YBi2O4I [P4/mmm]; r2SCAN meta-GGA; formation energy: -2.09 eV/atom
Zn2GaSe3Br [P1]; the study of doping limits (r²SCAN, against HSE06's band edges); p-type doping limit above the valence-band top: 0.86 eV; n-type doping limit below the conduction-band bottom: 0.92 eV; lower doping limit: 0.86 eV
NiThN2 [I4/mcm, tetragonal]; r2SCAN meta-GGA; formation energy: -1.07 eV/atom
Ag2MgF4 [I4/mmm, tetragonal], gap: HSE06, wavelength: 589, thickness: 500; HSE06 (with PBE's spin-orbit coupling added); calculated excess of the least direct gap over the band gap with spin-orbit coupling: 0.27 eV
(1 0 0)-oriented PdSnF8 surface [C2, monoclinic]; HSE06, with the vacuum from r²SCAN+rVV10; ionisation energy by HSE06: 11.63 eV; electron affinity by HSE06: 8.78 eV
(1 1 0)-oriented half-Heusler LuAuPb surface; r²SCAN+rVV10; work function: 4.06 eV
TiCl2 [R-3m]; HSE06+D3; volume: 19.0 Å³/atom
B33 HfPt [Cmcm]; GGA-PBE; formation energy: -1.12 eV/atom [measured: formation enthalpy -226 kJ/mol, or -1.171 eV/atom (experimental value quoted from Gachon et al.)]
(1 0 0)-oriented Ba3PN surface [Pnma, orthorhombic]; r²SCAN+rVV10 (remark: perhaps lowered by a distortion); surface energy: 0.66 J/m2
Pb2BiTe4 [R-3m, rhombohedral]; r2SCAN meta-GGA; density: 7.55 g/cm³; energy above competing phases: 76 meV/atom; cohesive energy: 2.74 eV/atom; states at Fermi level: 0.53 per eV per atom
Pd3Rh/Pt(111) (ε = +2%, T = 50 °C); our DFT code (PBE); d-band centre: -1.88 eV; lowest exchange energy with the second layer: -0.34 eV; CO adsorption energy: -2.20 eV; M-CO stretch of atop CO: 517 cm⁻¹; C-O stretch of atop CO: 2014 cm⁻¹
2H-AlN with a thickness of 5 µm and a doping density of 3 × 10¹⁶ cm⁻³; PBE bands corrected to HSE06 with PBE electron-phonon scattering, in energy-diffusion and device equations; breakdown voltage: 2810 V; peak field at breakdown: 7.24 MV/cm
Pt3Rh/Pt(111) at +2% strain, 200 °C; VASP (RPBE); d-band centre: -1.95 eV; lowest exchange energy with the second layer: -0.30 eV; CO adsorption energy: -1.73 eV; M-CO stretch of atop CO: 509 cm⁻¹; C-O stretch of atop CO: 2047 cm⁻¹
ordered Sn0.5Ge0.5O [P-1, triclinic]; vdW-DF3-opt2; volume: 18.0 Å³/atom
NaCl-type BaTe; r²SCAN+rVV10; formation energy: -2.11 eV/atom [measured: formation enthalpy -269.6 kJ/mol]
(01-11)-oriented La2O2Se surface [P-3m1, trigonal]; the study of adsorption in HSE06+D4 (starting from r²SCAN+rVV10's structures); adsorption energy of CO by HSE06+D4: -0.38 eV
(1 1 0)-oriented Pt4TlAs4P2 surface [Cc, monoclinic]; RPBE; adsorption energy of C by RPBE: 3.39 eV; adsorption energy of CH3 by RPBE: 0.00 eV; adsorption energy of C less that of CH3 by RPBE: 3.39 eV
Ga3AlO6 [R3]; r2SCAN meta-GGA; magnetic moment: 0.00 μB/atom
ZnTe grown in a hydrogen ambient (10^−1 bar, 500 °C, anion share 0) with P at a doping level of 10^18 cm⁻³ and given a post-growth anneal at 450 °C; VASP (PBEsol); log10 of the holes per cm³: 17.87; supersaturation: -0.538 eV
(1 1 1)-oriented PrNiH3 surface [Cmcm, orthorhombic], NM calculation; r2SCAN meta-GGA; surface energy: 0.81 J/m2
RbBa2TaO5 [I4/mcm]; r2SCAN meta-GGA; magnetic moment: 0.00 μB/atom
(0 0 1)-oriented CdGa4Te8 surface [P-42m, tetragonal]; r2SCAN meta-GGA; surface energy: 0.04 J/m2
(1 0 1)-oriented SrPt2Sb2 surface [P4/nmm, tetragonal]; r2SCAN meta-GGA; surface energy: 0.71 J/m2
Ra3Pd8 [C2/m, monoclinic]; BEEF-vdW; formation energy: -0.42 eV/atom
Y3Si5 on Si, La first, 1/3 In in plane 1, doped to 2.5 × 10²⁰ cm⁻³; our DFT code (PBE); electron barrier: 0.386 eV; work of separation: 2.64 J/m²; Fermi level's depth in the slab's own bands: 0.00 eV; log10 of the p-type contact resistivity: -8.89 Ω cm²
(1 0 -1)-oriented TlAlI4 surface [P2_1/m, monoclinic]; band alignment in G0W0 (on r²SCAN's bands); ionisation energy by G0W0 at the most stable face: 7.70 eV; electron affinity by G0W0: 2.98 eV
Ac3Au2Si2 [C2/m], (100) surface; r2SCAN meta-GGA; surface energy: 0.54 J/m2
(0001)-oriented Sc4O5S surface [P-3m1, trigonal]; r2SCAN meta-GGA; ionisation energy by the slab's functional: 5.55 eV; electron affinity by the slab's functional: 3.17 eV
wolframite-type GaTaO4; r2SCAN meta-GGA; formation energy: -2.69 eV/atom
ZrCuSn [Pnma, orthorhombic]; r2SCAN meta-GGA; formation energy: -0.43 eV/atom
MgO: MgO with 1 C, 2 O, 1 Ti and 1 H added, and 1 Mg removed, in charge state +1, structure 6dda34; our DFT code (PBEsol); energy from the start: -10.69 eV
(0 0 1)-oriented Nd2NiPbSb surface [Pmm2, orthorhombic]; RPBE; adsorption energy of H by RPBE: -0.19 eV; adsorption energy of CH3 by RPBE: 0.99 eV; adsorption energy of H less that of CH3 by RPBE: -1.18 eV